DFT results

SevenNet-l3i5 (machine-learned potential) predicts that BrClCsKO<sub>8</sub> in R3m has a formation energy of -0.53 eV/atom.

TM predicts that a neutral vacancy on the Al sublattice (V<sub>Al</sub>) (site 2 of 5) in Al<sub>5</sub>As<sub>3</sub>GaP<sub>3</sub> in Pm (24 atoms per supercell, pure elements as reference) (remark: doubtful: it includes the strain energy of another functional's geometry) has a formation energy of 3.87 eV.

DFT (PBEsol) gives Nb<sub>3</sub>PdV<sub>5</sub> in Imm2 a calculated band gap of 0.00 eV.

vdW-DF3-opt2 gives a neutral vacancy on the Se sublattice (V<sub>Se</sub>) (site 4 of 4) in Ge<sub>8</sub>S<sub>3</sub>Se<sub>4</sub>Te in Pm (32 atoms per supercell, pure elements as reference) (remark: doubtful: it includes the strain energy of another functional's geometry) a formation energy of 2.21 eV.

DFT-LDA predicts that an In<sub>3</sub>S<sub>2</sub>Se<sub>2</sub>(110) slab in C2/m (7.4 Å slab) has a density of states within about 0.2 eV of the Fermi level of 0.425 states/eV per atom.

DFT (PBEsol) gives Ag<sub>4</sub>Hg<sub>2</sub>S<sub>3</sub>SeSn<sub>2</sub>Te<sub>4</sub> in Cm an energy of mixing from Ag2HgSnSe2Te2 and Ag2HgSnS2Te2 in the Fmm2 structure of -0.231 meV/atom.

TASK gives Cs3KRb2S6 in Imm2 a hole mass (harmonic mean over directions) of 3.107 m_e.

DFT (r2SCAN) predicts that Mn<sub>3</sub>N<sub>2</sub> (manganese(II) nitride) in P4/mmm has a density of states within about 0.4 eV of the Fermi level of 0.304 states/eV per atom and a largest spin moment on one atom of 3.541 μB. In the lab, Mn3N2 (I4/mmm) shows an ordered moment of 3.4 μB (for Mn, 11 K, neutron powder diffraction).

r²SCAN-L gives a neutral native La interstitial (La<sub>i</sub>) in AuCuGe<sub>2</sub>La in I-4m2 (25 atoms per supercell, pure elements as reference) (remark: doubtful: it includes the strain energy of another functional's geometry) a formation energy of 3.74 eV.

r²SCAN+rVV10 predicts that a neutral vacancy on the Pt sublattice (V<sub>Pt</sub>) (next to 1 Mn and 11 Pt) in MnPt<sub>8</sub> in I4/mmm (27-atom supercell) (remark: doubtful) has a net spin moment of the cell of 14 μB.

PET-MAD-S 1.6 (machine-learned potential) predicts that Ba substituting for K in K2Te3 in Pnma (1 in 16) has a substitution energy of -1.78 eV.

hybrid DFT (HSE06) gives Ba2F5 in Ibam (remark: doubtful: the run may have ended in a false, metastable or unconverged electronic or spin state) a density of states within about 0.4 eV of the Fermi level of 0.477 states/eV per atom.

vdW-DF-C09 gives Au<sub>2</sub>Ba<sub>5</sub>Ga in Fmmm a density of states within about 0.4 eV of the Fermi level of 0.946 states/eV per atom.

TASK gives neutral antisite Pt on the S sublattice (Pt<sub>S</sub>) (next to 3 Mn) in Mn<sub>3</sub>PtS<sub>8</sub> in R-3m (24-atom supercell) a net spin moment of the cell of 18 μB and a largest spin moment on one atom of 3.603 μB.

DFT (r2SCAN) predicts that a Cu<sub>2</sub>GePd<sub>6</sub>(100) slab in C2/m (8.0 Å slab) has a surface energy of 1.63 J/m2.

TASK predicts that an AsScSe(001) slab in Pnma (4.5 Å slab) has an electron affinity of 4.73 eV.

hybrid DFT (HSE06) predicts that a neutral vacancy on the La sublattice (V<sub>La</sub>) in La<sub>3</sub>S<sub>8</sub>Y<sub>5</sub> in R-3m (32-atom supercell) has a density of states within about 0.4 eV of the Fermi level of 0.352 states/eV per atom.

r²SCAN+D3(BJ)-ATM predicts that Ga<sub>2</sub>GeRh<sub>2</sub> in P-3m1 has a density of states within about 0.2 eV of the Fermi level of 0.451 states/eV per atom.

hybrid DFT (HSE06) gives Sn incorporated on the Al sublattice (Sn<sub>Al</sub>) (next to 8 Al and 4 Rh) in Al<sub>5</sub>Rh<sub>2</sub> in P6<sub>3</sub>/mmc (1/20 substitution) (remark: doubtful: it includes the strain energy of another functional's geometry) a substitution energy of 1.45 eV.

r²SCAN+D4 predicts that a neutral vacancy on the Ga sublattice (V<sub>Ga</sub>) (site 2 of 3) in Ga<sub>6</sub>InP<sub>7</sub> in P1 (28 atoms per supercell, pure elements as reference) has a formation energy of 4.76 eV.

DFT (PBEsol) predicts that Pt4Cu3Al in C2/m (remark: doubtful: it relaxed to a cell whose proportions differ from the given one's by over 8%; without LO-TO splitting) has a highest zone-center phonon of 314 cm-1.

DD-r²SCANH gives Ba<sub>2</sub>O<sub>3</sub>Zn in C2/c a calculated widest gap near the Fermi level of 5.509 eV and a calculated gap between filled and empty levels of 5.509 eV.

hybrid DFT (HSE06) gives a La<sub>2</sub>O<sub>5</sub>Se<sub>2</sub>Ta<sub>2</sub>(101) slab in I4/mmm (8.0 Å slab) a calculated smallest direct gap of 0.561 eV.

PET-MAD-S 1.6 (machine-learned potential) gives SrSi2 in P-3m1 an elastic constant C44 of 45.12 GPa, a Poisson's ratio (Hill average) of 0.257, a longitudinal speed of sound in a polycrystal of 5.235 km/s, a transverse speed of sound in a polycrystal of 2.995 km/s and an elastic Debye temperature of 346.1 K. Experiment gives SrSi2 (P4332) a Debye temperature of 380 K (polycrystal, from elastic constants, quoted from Hashimoto et al.).

rVV10 gives PdSe<sub>4</sub>Sn in C2/m a volume of 24.3 Å³/atom.

BEEF-vdW gives a neutral Cd interstitial in Cd2OS in Pnma (32-atom cell, from the pure elements) (remark: doubtful: it includes the strain energy of another functional's geometry) a formation energy of 2.32 eV.

PET-OMAD-S (machine-learned potential) predicts that Sb incorporated on the Pd sublattice (Sb<sub>Pd</sub>) in Pd<sub>2</sub>Ti in I4/mmm (1/18 substitution) has a substitution energy of -0.10 eV.

DFT (r2SCAN) gives Mg incorporated on the Ag sublattice (Mg<sub>Ag</sub>) (10-fold site) in Ag<sub>2</sub>AuSr in R3m (1/16 substitution) a substitution energy of -0.07 eV.

DFT (PBEsol) predicts that Ti incorporated on the Zr sublattice (Ti<sub>Zr</sub>) in N<sub>2</sub>Sc<sub>3</sub>Sn<sub>2</sub>Zr in P3m1 (1/4 substitution) has a substitution energy of 0.32 eV.

DFT (r2SCAN) gives a Rh<sub>5</sub>V(010) slab in Cmmm (22.5 Å slab) a density of states within about 0.2 eV of the Fermi level of 0.846 states/eV per atom.

AM05 gives BaCrO<sub>4</sub> (barium chromate) in I4<sub>1</sub>/amd (remark: doubtful) a hole mass (harmonic mean over directions) of 6.223 m_e.

SevenNet-0 (machine-learned potential) gives a neutral As-on-Pt antisite (next to 1 As) in Ba2Pt8As in Cm (33-atom cell, from the pure elements) a formation energy of -0.32 eV.